First-principles data

[the study of a defect (r²SCAN, against HSE06's band edges)] Zn2SnSiP4 (space group I-4), Sn on Si's site: E_form (mid-gap Fermi level, growth conditions favoring the defect) = 0.15 eV, formation energy of the defect on its preferred site (Fermi level at midgap, most favourable chemical potentials) = 0.15 eV
[r²SCAN+rVV10] spinel MgIn2Se4: bulk modulus K = 61 GPa
[evGW0 from r²SCAN] C3O6N8 (space group P21212): smallest direct gap from eigenvalue self-consistent GW0 = 6.30 eV
[r2SCAN] ZnTi4N3 (space group P63/mmc), interstitial He: single-atom helium binding energy in the host = -1.44 eV, volume change on inserting one He atom = 4.1 Å3, difference in total cell magnetic moment (with minus without one interstitial He atom) = 0.00 μ_B
[r2SCAN] BaAg2SnTe4 (space group I222), (011) surface (remark: perhaps lowered by a distortion): surface energy σ = 0.30 J/m^2
[r2SCAN] Zr2CdTl (space group Cmmm): ρ = 9.47 g/cm^3, E_compound − E_competing phases = 6 meV atom⁻¹, E_coh per atom = 3.81 eV per atom, N(EF) = 0.68 per eV per atom
[r2SCAN] CoIn8V7O32 (space group Fmm2): ρ = 4.70 g/cm^3, E_compound − E_competing phases = 42 meV atom⁻¹, E_coh per atom = 5.19 eV per atom
[HSE06 with spin-orbit coupling] BaSr2O3 (space group P-3m1): coefficient of the k-linear term in the conduction-band-edge spin splitting calculated with HSE06 = 0.00 eV Å, Rashba character of the spin texture around the conduction band minimum in HSE06 = 0.00 %, valence-band-edge valley splitting calculated with HSE06 = 0.000 meV, direct–fundamental bandgap difference ΔEg in HSE06 with SOC = 0.00 eV
[r2SCAN] FeB-type HfSi (space group Pnma), dilute solid solution of yttrium: E_sol(Y_Hf) = -1.20 eV, E_sol(Y_Hf) at the solubility limit = 0.60 eV, change in supercell volume on replacing one hafnium atom with yttrium = 7.9 Å3, Eb(Y_Hf–vacancy) = 0.06 eV
[r2SCAN] (1 0 1)-oriented Sm2Ir2Ge surface (space group Immm): work function Φ = 3.04 eV
[HSE06] CuAu-ordered GaAlAs2 (space group P-4m2): valence band complexity factor Nv*K* from HSE06 = 1.5, hole mass mh along the lowest-mass direction with the HSE06 hybrid functional = 0.46 m_0, largest principal hole effective mass (HSE06) = 0.48 m_0, minimum same-k energy spacing between the topmost valence band and the next near the valence band maximum in HSE06 = 0.02 eV, assured hole Fermi surface complexity factor (HSE06) = 1.5, assured m*_DOS,h (HSE06) = 0.60 m_0
[r2SCAN] Bi15ScNb16O64 (space group P1): calculated energy band gap = 3.02 eV
[r2SCAN] Sc4Tc6Si8P (space group P1), no spin: calculated energy band gap = 0.00 eV
[PBEsol ΔSCF, scaled to measurement] BaSBr (space group Immm): est. first 4f-to-5d transition energy of Ce(III) in absorption = 2.97 eV
[r2SCAN] ScHf3Si4 (space group Pmm2): volume per atom = 17.1 Å3/atom
[HSE06] PrSc11Al12N24 (space group Pm) (remark: 4f levels left out): calculated Eg (with SOC) = 3.94 eV